DFT results

tetragonal CdMgPbS5Sn2 (space group I4mm) / PET-OMAD-S (machine-learned potential) / volume: 22.2 Å³/atom
tetragonal lanthanum oxyfluoride (space group P4/nmm) / PBEsol / electron effective mass: 0.99 m_e
hexagonal Fe6Ge3LuSi3 (space group P-6m2) / PBEsol / volume: 12.7 Å³/atom
monoclinic ordered GeS0.25Se0.75 (space group Pm), +1.2% biaxial strain in the (001) plane / rSCAN / electron effective mass: 0.26 m_e
tetragonal InN5Sc3Y (space group I4mm) / MACE-MPA-0 (machine-learned potential) / formation energy: -1.41 eV/atom
TiTaRu2 (space group P4/mmm) / r2SCAN / density of states within about 0.2 eV of the Fermi level: 0.707 states/eV per atom / mean Fermi velocity: 3.570 10⁵ m/s
orthorhombic CGe3Pb2Si2 (space group Cmm2) / LDA / theoretical band gap: 0.00 eV
rhombohedral Co2Cu4Pt (space group R3m) / r2SCAN / density of states within about 0.2 eV of the Fermi level: 0.622 states/eV per atom / spin polarisation near the Fermi level: -51.97 % / largest spin moment on one atom: 2.034 μB
trigonal SSe3VZr (space group P3m1) / LDA / density of states within about 0.2 eV of the Fermi level: 0.464 states/eV per atom / spin polarisation near the Fermi level: 65.09 % / largest spin moment on one atom: 1.181 μB
tetragonal Ba2CaO9Sn3 (space group P4/mmm) / rigid-ion Morse (force field) / volume: 13.7 Å³/atom
orthorhombic N6Nb5Ta (space group Pmm2), +2% uniaxial strain along [100] / PBE / energy relative to the unstrained cell: 5.768 meV/atom / uniaxial stress, positive in tension: 8.915 GPa
Cu2Cd3P10 (space group R3m), +1% uniaxial strain along [1-100] / rSCAN (remark: doubtful) / hole mass (harmonic mean over directions): 0.329 m_e
monoclinic GaInSe3 (space group C2/m) / PBEsol / density: 5.732 g/cm³ / mean distance to the nearest neighbour: 2.561 Å / lattice constant a: 16.43 Å / lattice constant b: 3.978 Å / lattice constant c: 7.678 Å / β of the conventional cell: 103.3 °
Hf2ZrVO8 (space group Pmm2) / PBE / formation energy: -3.04 eV/atom
hexagonal AlBNP (space group P-6m2), at 4 GPa / PET-MAD-S 1.6+D3(BJ) (machine-learned potential) / volume: 13.8 Å³/atom
cubic Ge3Ta (space group Pm-3n) / PBE / density of states within about 0.2 eV of the Fermi level: 0.997 states/eV per atom
orthorhombic antiperovskite AsCa3N / PET-OMat-S (machine-learned potential) / formation energy: -1.12 eV/atom
tetragonal NbO4Ti (space group P-4m2) / PBEsol / volume: 10.1 Å³/atom
K3BaSe2Br (space group P4/mmm) / B3LYP / theoretical band gap: 2.06 eV
monoclinic MnPTe3 (space group C2/m) / r2SCAN+rVV10 (remark: doubtful: it includes the strain energy of another functional's geometry) / formation energy: -0.08 eV/atom
tetragonal FeRuTi2 (space group P4/mmm) / PBEsol / volume: 13.3 Å³/atom
rhombohedral ordered Mg0.2Hg0.2Zn0.6Te (space group R3m) / PBE / volume: 31.9 Å³/atom
ceria (cerium dioxide), -1% biaxial strain in the (001) plane / RPBE / theoretical smallest direct gap: 2.281 eV [experiment: unstrained CeO2 (cubic fluorite, Fm-3m): smallest direct gap = 3.27 eV (powder, UV-vis absorption)]
In2CuCl3 (space group P-3m1) / PET-OMat-S (machine-learned potential) (remark: doubtful: it relaxed to a cell whose proportions differ from the given one's by over 8%) / elastic constant C11: -182.6 GPa / elastic constant C12: 229.3 GPa / elastic constant C13: 27.81 GPa / elastic constant C33: 58.06 GPa / elastic constant C44: -15.97 GPa
orthorhombic FeO3Ti (space group Cmcm) / PW91 / magnetic moment: 0.80 μB/atom
tetragonal ordered Hf0.75Zr0.25SiS (space group I4mm) / CHGNet 0.3.0+D3(BJ) (machine-learned potential) / volume: 16.4 Å³/atom
trigonal FMg2N (space group P-3m1) / PET-MAD-S 1.6 (machine-learned potential) / volume: 11.6 Å³/atom [experiment: FMg2N (I41/amd): volume = 11.00 Å³/atom (diffraction)]
tetragonal BiFIn2 (space group P4/nmm), -1.6% biaxial strain in the (001) plane / PBE+D3 / theoretical band gap: 0.00 eV
WSe3 (space group P4/nmm) / PBE (remark: doubtful: it relaxed to a cell whose proportions differ from the given one's by over 8%) / lowest optical phonon at the zone centre (negative if imaginary): -75.68 cm⁻¹
2H-SnS2 (space group P-3m1), +0.8% biaxial strain in the (0001) plane / PBE+D3(BJ) (remark: without LO-TO splitting) / highest zone-center phonon: 327 cm-1 [experiment: unstrained SnS2 (P-3m1): highest zone-centre phonon = 339 cm⁻¹ (single crystal, room-temperature far-infrared reflectivity)]
rhombohedral Al2MgO6Ti (space group R-3) / revPBE / formation energy: -2.77 eV/atom
WMoTe4 (space group Pmmn), +1.5% uniaxial strain along [001] / rVV10 / lattice constant a: 3.588 Å / lattice constant b: 14.19 Å / lattice constant c: 6.328 Å / density: 8.148 g/cm³ / mean distance to the nearest neighbour: 2.767 Å / shortest distance from Mo to its first shell of neighbours: 2.765 Å